- Hf2S in P63/mmc, (10-10) surface, 8.8 Å film: GGA-PBE γ$_{surf}$ 2.04 J m-2
- orthorhombic BaAg$_{2}$TiSe$_{4}$ in I222, no. 23, (001) surface, 8.4 Å film: LDA IP 5.67 eV
- monoclinic ordered Sn$_{0.25}$Si$_{0.25}$Ge$_{0.5}$ in Cm, no. 8: GGA-PBEsol formation enthalpy 0.15 eV per atom
- orthorhombic TiNbSi$_{4}$ in Amm2, no. 38, (010) surface, 3.5 Å film: GGA-PBE E$_{vac}$ − E$_{F}$ 4.82 eV
- trigonal AgAlTe$_{2}$ in P3m1, no. 156, (11$\bar{2}$0) surface, 6.6 Å film: GGA-PBEsol IP 5.18 eV
- α-quartz GeO$_{2}$: LDA cell parameter a 4.889 Å, length of lattice vector c 5.627 Å, D$_{calc}$ 4.475 g cm⁻³, mean NN distance 1.741 Å, minimum distance between any two atoms 1.741 Å [observed: a = 4.987, c = 5.652 Å (diffraction), density 4.25 g/cm³ (hexagonal, 298 K)]
- trigonal RhCo$_{2}$ in P$\bar{3}$m1, no. 164, (10$\bar{1}$0) surface, 4.5 Å film: GGA-PBE γ$_{surf}$ 2.24 J m-2
- cubic Mg$_{2}$Ge: GGA-PBE bulk modulus B 50 GPa [observed: bulk modulus 54.6 GPa (single crystal, from measured single-crystal elastic constants)]
- trigonal InGaSeTe in P3m1, no. 156, two-dimensional crystal, 1 layer: r2SCAN+D3(BJ) (remark: doubtful) electron affinity χ 3.48 eV
- trigonal PtZnSn$_{2}$ in P$\bar{3}$m1, no. 164: GGA-PBE volume 21.8 A^3/atom
- Pb2SSe in P4/mmm, (110) surface, 12.0 Å film: GGA-PBE (remark: doubtful: it includes the strain energy of another functional's geometry) γ$_{surf}$ 0.14 J m-2
- VO$_{2}$(B) in C2/m, no. 12, (100) surface, 17.2 Å film: GGA-PBE γ$_{surf}$ 0.74 J m-2
- orthorhombic CoAgGe$_{2}$ in Pmc2$_{1}$, no. 26: r2SCAN+rVV10 theoretical VBM–CBM gap 0.00 eV
- hexagonal Ca$_{3}$Ag$_{3}$As$_{2}$P in P$\bar{6}$2c, no. 190: GGA-PBEsol E$_{mix}$ (ref. CaAgP and CaAgAs, both P$\bar{6}$2m) 1.196 meV atom⁻¹
- Mg3Zn2CdTe6 in P31m: RPBE+D3 (remark: doubtful: it includes the strain energy of another functional's geometry) formation enthalpy -0.61 eV per atom
- RuCuAl4 in I422, neutral H interstitial, 24-atom cell: r²SCAN (remark: doubtful: the cells may differ in a second way, such as a distortion that only some of them made, so their differences needn't come from the stated change) density of states within about 0.4 eV of the Fermi energy 0.327 states/eV per atom